Calculated properties

According to rev-vdW-DF2, Sn2Ge2SSeTe2 (Pm) ((2,2) superlattice) (remark: doubtful: the gap is so narrow that the bands may be inverted) has a mean electron effective mass of 0.21 m_e. At the LDA level, a two-dimensional structure of InS (bilayer, one layer rotated by 180°, S at the hollow site) shows an ionization energy of 6.22 eV. At the rev-vdW-DF2 level, a two-dimensional structure of WTe$_2$ shows an electron affinity of 3.84 eV. Experimentally, WS2 (single layer, P63/mmc) has a hole mass of 0.4 m_e (monolayer, film, 110 K, ARPES). According to optB88-vdW, WS$_2$ (No. 194) has a hole mass (harmonic mean over directions) of 0.689 m_e. According to SCAN, a sheet of Bi2S3 (two layers, parallel, S over a deeper S) has an ionization energy of 6.36 eV. At the LDA level, a two-dimensional structure of SiSSe (parallel bilayer, Se-on-S stacking) (remark: doubtful) shows an electron affinity of 5.86 eV. At the r²SCAN level, Ni$_2$Fe (No. 187) shows a density of states within about 0.4 eV of the Fermi level of 0.881 states/eV per atom, a spin polarisation near the Fermi level of -68.19 % and a largest spin moment on one atom of 2.788 μB. At the GGA-PBEsol level, BiAlGaSb (No. 156) (2:2 superlattice) shows a formation energy of 0.00 eV/atom.